DFT results

* Sc2InHf2N5 [R-3m], at 12 GPa: CHGNet 0.3.0 (machine-learned potential) average volume per atom 11.7 Å3/atom
* Fe₄Zr₃Sb₂ [P6̄2m, hexagonal], under 4.5 GPa: PET-OMAD-S (machine-learned potential) average volume per atom 15.9 Å3/atom
* In₂SbBr [P6̄m2, hexagonal]: rev-vdW-DF2 average volume per atom 34.0 Å3/atom
* B2 AlNi: DFT (PBEsol) average volume per atom 11.7 Å3/atom; vs measured: volume = 11.96 Å³/atom (diffraction)
* CuNi [Cmmm, orthorhombic]: PET-OMat-S (machine-learned potential) average volume per atom 11.2 Å3/atom
* PbSr [Cmcm, orthorhombic], +1% [100] uniaxial strain: PBE+D3 average volume per atom 37.0 Å3/atom; vs measured: unstrained PbSr (Cmcm): volume = 35.66 Å³/atom (diffraction)
* W₃NbCN₃ [P3m1, trigonal]: DFT (PBEsol) average volume per atom 10.3 Å3/atom
* MoHfS₄ [P4̄m2, tetragonal]: DFT (PBEsol) average volume per atom 18.2 Å3/atom
* Hg₃Zn₂SeTe₄ [Imm2, orthorhombic]: DFT (PBE) average volume per atom 31.7 Å3/atom
* GaInSTe [Pm, monoclinic], +0.8% isotropic strain within the (001) plane: MACE-MPA-0 (machine-learned potential) average volume per atom 31.3 Å3/atom
* PtWSe₄ [P2/m, monoclinic], under 1.5 GPa: DFT-LDA average volume per atom 19.7 Å3/atom
* In6N2As3Sb [P3m1]: DFT-LDA average volume per atom 23.8 Å3/atom
* Al₃YN₄ [P4̄3m, cubic], under 4 GPa: PET-MAD-S 1.6 (machine-learned potential) average volume per atom 11.9 Å3/atom
* SnHfGe₂O₈ [Cmmm, orthorhombic]: DFT (PBEsol) average volume per atom 10.9 Å3/atom
* W₂ZnCdO₈ [P2, monoclinic], under 5 GPa: PET-OMat-S (machine-learned potential) average volume per atom 12.0 Å3/atom
* Na₃LaBa₂O₆ [P4/mmm, tetragonal]: DFT (PBEsol) average volume per atom 17.8 Å3/atom
* NbP [I4₁md, tetragonal], +1% isotropic strain within the (001) plane: DFT (PBEsol) average volume per atom 15.7 Å3/atom
* Li6NBr3 [Fm-3m]: PBE+D4 average volume per atom 17.6 Å3/atom; vs measured: volume = 17.59 Å³/atom (diffraction)
* CoMnHf₂ [P4/mmm, tetragonal], ordered P4/mmm structure with 33% unlike-atom pairs: SevenNet-l3i5 (machine-learned potential) average volume per atom 15.7 Å3/atom
* SnSi₃C₄ [P3m1, trigonal]: LAK average volume per atom 11.9 Å3/atom
* inverse perovskite PbBa₃O [Pm3̄m, cubic], -0.8% isotropic strain within the (001) plane: r²SCAN+D3(BJ) average volume per atom 32.2 Å3/atom; vs measured: unstrained PbBa3O (Pm-3m): volume = 32.54 Å³/atom (diffraction)
* Na2CO3 [P63/mmc], +1.5% biaxial strain in the (0001) plane: DFT (PBE) average volume per atom 12.9 Å3/atom; vs measured: unstrained Na2CO3 (C2/m): volume = 11.39 Å³/atom (110 K, diffraction)
* Ta₂O₅ [C2/m, monoclinic]: RPBE average volume per atom 18.7 Å3/atom; vs measured: Ta2O5 (Pmmm): volume = 12.73 Å³/atom (diffraction)
* LiNa₂F₃ [P3̄m1, trigonal], -2% isotropic strain within the (0001) plane: PET-OMAD-S (machine-learned potential) average volume per atom 10.7 Å3/atom